## D022 tantalum trialuminide
HSE06 results
DOS within ~0.2 eV of E_F: 0.085 states/eV per atom

## tetragonal BeCu₂GeS₄ [I4̄]
evGW@r²SCAN results
calculated min. direct gap: 2.511 eV
median optical transition energy: 6.808 eV

## rhombohedral Ga₄Al₃As₃Sb₄ [R3m], in the unit cell of Ga₄Al₃P₃Sb₄
r2SCAN results
calculated E_g: 0.0 eV

## triclinic C₃₀H₃₆Br₂N₂S₄ [P1̄]
r²SCAN+D3(BJ) results
V/N: 11 Å3/atom

## cubic Pt₇Sn [Fm3̄m]
r2SCAN results
bulk elastic modulus: 246 GPa

## rhombohedral NiCo₃Ge₃Si [R3], (101̄0) biaxial strain, ε = -2.4%
HSE12s results
V/N: 11 Å3/atom

## cubic NpSn₃ [Pm3̄m], (001) biaxial strain, ε = +3%
PBEsol results
V/N: 24 Å3/atom
measured: unstrained NpSn3 (Pm-3m): volume = 24.77 Å³/atom (diffraction)

## triclinic C₁₀H₁₂N₂ [P1̄]
PET-OMat-S+D3(BJ) (machine-learned potential) results
remark: doubtful: it relaxed to a cell whose proportions differ from the given one's by over 8%
V/N: 9 Å3/atom
measured: volume = 8.84 Å³/atom (100 K, diffraction)

## tetragonal Ta₂Pd₂AlIn [P4̄m2]
LDA results
remark: without LO-TO splitting
highest optical phonon frequency at Γ: 295 cm-1

## Ni3AgSn2Sb [Cm], +3% biaxial strain in the (100) plane
r2SCAN results
V/N: 18 Å3/atom

## rhombohedral Na₄BaAs₂ [R3̄m], (101̄0) biaxial strain, ε = +1%
HSE06 results
unit-cell parameter c: 26.46 Å
density: 3.281 g/cm³
average nearest-neighbor distance: 3.024 Å
shortest bond length from Ba to its first coordination sphere: 3.548 Å
longest Ba–neighbour distance in the first coordination sphere: 3.688 Å
relative change in the (101̄0) interplanar spacing: -0.530 %

## Bi2TeI [R-3m], -0.8% biaxial strain in the (0001) plane
rev-vdW-DF2 results
V/N: 38 Å3/atom

## orthorhombic ordered MgSe₀.₁₂₅Te₀.₈₇₅ [Fmm2], (100) biaxial strain, ε = +1.5%
TASK results
hole effective mass m_h* harmonically averaged over directions: 0.753 m_e

## cubic V₆WSi [Pm3̄]
SevenNet-0 (machine-learned potential) results
heat of formation: -0.3 eV atom⁻¹

## BaBiSbB2O7 [R3]
PBEsol results
heat of formation: -2.2 eV atom⁻¹

## rhombohedral Nb₂CoNiSi₂ [R3̄m]
RPA@r²SCAN results
heat of formation: 0.0 eV atom⁻¹

## monoclinic Na₄GaCl₅ [C2/m], (001) biaxial strain, ε = -1%
r2SCAN results
V/N: 23 Å3/atom

## tetragonal NaZnSb (sodium zinc antimonide) [P4/nmm], +3% equibiaxial strain in (001), other strain components zero
LDA results
DOS within ~0.2 eV of E_F: 0.178 states/eV per atom
strain energy per atom: 11.56 meV per atom
mean in-plane stress σ_∥ (positive = tensile): 2.430 GPa

## tetragonal VPO₅ (oxovanadium(V) phosphate) [P4/nmm], P4/n before relaxation
BEEF-vdW results
elastic stiffness coefficient c33: 28.31 GPa
elastic stiffness coefficient c44: 10.00 GPa
E − E(P4/nmm): 0.00 meV per atom
Poisson's ratio ν_H in the Hill approximation: 0.258
polycrystalline longitudinal elastic wave velocity v_l: 5.622 km s⁻¹
v_t (polycrystal): 3.212 km s⁻¹

## cubic Cu₃N (tricopper nitride) [Pm3̄m], (110) biaxial strain, ε = -1.6%
r2SCAN results
density: 6.347 g/cm³
average nearest-neighbor distance: 1.879 Å
shortest bond length from Cu to its first coordination sphere: 1.863 Å
longest Cu–neighbour distance in the first coordination sphere: 1.896 Å
relative change in the (110) interplanar spacing: 1.827 %
measured: unstrained Cu3N (Pm-3m): density = 5.84 g/cm³ (298 K)

## monoclinic Ca₂ZrSnPN₃ [Pm]
MS-PBEl results
remark: doubtful: it includes the strain energy of another functional's geometry
heat of formation: -0.7 eV atom⁻¹

## hexagonal La₃CuSnSe₇ [P6₃], (0001) biaxial strain, ε = +1%
PBEsol results
strain energy per atom: 1.351 meV per atom
mean in-plane stress σ_∥ (positive = tensile): 0.883 GPa

## Cs3NaAu2Sb2 [Pm]
PBEsol+D3 results
remark: doubtful
hole effective mass m_h* harmonically averaged over directions: 1.270 m_e

## epsilon-Ag₃Sn [Pmmn]
PBEsol results
heat of formation: -0.1 eV atom⁻¹
measured: formation enthalpy = -16.8 kJ/mol (298 K)

## Sr4As2ClBr [P-1], at 6 GPa
HSE06 results
V/N: 28 Å3/atom

## tetragonal Ti₂CrN₃ [I4/mmm]
LAK results
net magnetization: 0.3 μB per atom

## BaSr3O3 [Imm2], +0.5% biaxial strain in the (001) plane
PBEsol+D3(BJ) results
remark: doubtful: the gap is so narrow that the bands may be inverted
hole effective mass m_h* harmonically averaged over directions: 0.537 m_e

## rhombohedral In₂AlBN₄ [R3m]
HSE06 results
calculated E_g: 1.7 eV

## cubic BeZn₃Se₄ [P4̄3m], +1.5% [001] uniaxial strain
DD-r²SCANH results
calculated min. direct gap: 3.321 eV

## cubic PuZn₂ [Fd3̄m]
HSE12 results
DOS within ~0.2 eV of E_F: 0.974 states/eV per atom
spin polarization near the Fermi level: 49.98 %
largest atomic spin magnetic moment: 5.220 μB

## rhombohedral Ta₅C₃Sb₂ [R3̄m]
PET-OMat-S (machine-learned potential) results
lowest q = 0 optical phonon frequency ν_opt (minus sign if imaginary): 39.81 cm-1

## monoclinic B₃AlN₂As₂ [Pm]
PET-MAD-S 1.6 (machine-learned potential) results
remark: without LO-TO splitting
highest optical phonon frequency at Γ: 891 cm-1